{"compound": "Ga2Ag2SSe3", "space_group": "P1", "system": "ordered P1 structure with 58% unlike-atom pairs", "method": "r²SCAN", "energy relative to the C2 order [meV/atom]": 74.83}
{"compound": "Cu3SbS4", "space_group": "P-43m", "system": "-3% (110) biaxial strain", "observed": "unstrained Cu3SbS4 (I-42m): volume = 19.49 Å³/atom (diffraction)", "method": "GGA-PBEsol", "volume [Å³/atom]": 18.4}